Calculated properties

We ran GGA-PBE on Li4CaCdGe2 (R-3m) (+2% biaxial strain in the (0001) plane, other dimensions held) and found that its density of states within about 0.2 eV of the Fermi level is 0.255 states/eV per atom, its energy relative to the unstrained cell is 3.663 meV/atom and its mean in-plane stress, positive in tension is 1.618 GPa.
When Hf3ZrCN3 (Pmm2) (-2% biaxial strain in the (001) plane) is calculated with LAK, the density of states within about 0.2 eV of the Fermi level is 0.257 states/eV per atom.
When In8CdNi (C222, No. 21) is calculated with revPBE, the density of states within about 0.2 eV of the Fermi level is 0.455 states/eV per atom.
When WNbS4 (P-6m2, No. 187) (ε_biax = +3% in the (0001) plane) is calculated with GGA-PBE, the density of states within about 0.2 eV of the Fermi level is 0.463 states/eV per atom.
When VZrS4 (P-3m1, No. 164) (ε_biax = +1% in the (0001) plane) is calculated with PBE+D3(BJ) (remark: doubtful), the density of states within about 0.2 eV of the Fermi level is 0.314 states/eV per atom and the spin polarisation near the Fermi level is 83.65 %.
When Mo2Ta (Fmmm, No. 69) is calculated with GGA-PBE, the density of states within about 0.2 eV of the Fermi level is 0.534 states/eV per atom, the mean Fermi velocity is 7.290 10⁵ m/s, the shear modulus (Hill average) is 98.98 GPa, the Young's modulus (Hill average) is 261.0 GPa, the Drude plasma energy (mean over directions) is 7.449 eV and the resistivity times mean free path, ρλ (mean over directions) is 7.583 10⁻¹⁶ Ω m².
When Cu6InBi (Pmm2) is calculated with revTPSS, the density of states within about 0.2 eV of the Fermi level is 0.276 states/eV per atom.
We ran r²SCAN on Zr3HfC4 (Pm-3m, No. 221) (under uniaxial strain of -1% in the [111] direction) and found that its density of states within about 0.2 eV of the Fermi level is 0.106 states/eV per atom, its energy relative to the unstrained cell is 1.685 meV/atom and its uniaxial stress, positive in tension is -4.130 GPa.
We ran rev-vdW-DF2 on CsCl-type RuAl and found that its density of states within about 0.2 eV of the Fermi level is 0.808 states/eV per atom, its mean Fermi velocity is 5.475 10⁵ m/s, its shear modulus (Hill average) is 110.2 GPa, its Young's modulus (Hill average) is 281.5 GPa, its elastic constant C11 is 328.1 GPa and its elastic constant C12 is 152.5 GPa. In the lab, it shows a shear modulus of 106 GPa (polycrystal, experimental column of Table 8) and a Young's modulus of 271 GPa (polycrystal, experimental column of Table 8).
We ran PBE+D3(BJ) on copper gallium oxide (CuGaO2) (R3m, No. 160) and found that its density of states within about 0.2 eV of the Fermi level is 0.380 states/eV per atom and its mean Fermi velocity is 1.703 10⁵ m/s.
When WTi2Ge6 (C222, No. 21) (ε_biax = +3% in the (001) plane) is calculated with LDA, the density of states within about 0.2 eV of the Fermi level is 0.337 states/eV per atom.
When AlCuHf2 (P3m1, No. 156) is calculated with GGA-PBEsol, the density of states within about 0.2 eV of the Fermi level is 0.609 states/eV per atom and the mean Fermi velocity is 3.389 10⁵ m/s.
We ran MS2 on Fe2LaCeGe2 (P4mm, No. 99) (remark: doubtful) and found that its density of states within about 0.2 eV of the Fermi level is 0.728 states/eV per atom.
When a 2D sheet of MoPtTe4 is calculated with GGA-PBE, the density of states within about 0.2 eV of the Fermi level is 0.668 states/eV per atom, the spin polarisation near the Fermi level is -5.17 % and the largest spin moment on one atom is 0.559 μB.
When eta-Sn4Au (Ccce, No. 68) (using the CuSn4 cell parameters) is calculated with vdW-DF, the density of states within about 0.2 eV of the Fermi level is 0.483 states/eV per atom.
We ran PBE+D3(BJ) on Al2Se2Te (R3m, No. 160) and found that its density of states within about 0.2 eV of the Fermi level is 0.210 states/eV per atom.
When TaHfO4 (P4/mmm, No. 123) is calculated with GGA-PBE, the density of states within about 0.2 eV of the Fermi level is 0.729 states/eV per atom.
We ran r²SCAN on Ge5Si2C3 (Cm, No. 8) (at 4 gigapascals) and found that its density of states within about 0.2 eV of the Fermi level is 0.221 states/eV per atom.
We ran SCAN on CuNiAl (I4mm, No. 107) and found that its density of states within about 0.2 eV of the Fermi level is 0.429 states/eV per atom and its mean Fermi velocity is 6.814 10⁵ m/s.
When PdPtCo2 (Pmmm, No. 47) (ε_biax = -1.5% in the (001) plane) is calculated with GGA-PBEsol, the density of states within about 0.2 eV of the Fermi level is 1.157 states/eV per atom, the mean Fermi velocity is 3.117 10⁵ m/s, the spin polarisation near the Fermi level is -67.10 %, the largest spin moment on one atom is 1.809 μB and the mean in-plane stress, positive in tension is -7.259 GPa.
We ran PBE+D3 on AgGaOTe (R3m) and found that its density of states within about 0.2 eV of the Fermi level is 0.304 states/eV per atom.
We ran AM05 on Ga2ZnIr2 (I4/mmm, No. 139) and found that its density of states within about 0.2 eV of the Fermi level is 0.508 states/eV per atom.
We ran GGA-PBE on TaNbVN3 (P3m1) (remark: doubtful) and found that its density of states within about 0.2 eV of the Fermi level is 0.111 states/eV per atom.
When TiHfN2 (Pmmn, No. 59) (ε_biax = +0.75% in the (001) plane) is calculated with r²SCAN, the density of states within about 0.2 eV of the Fermi level is 0.366 states/eV per atom.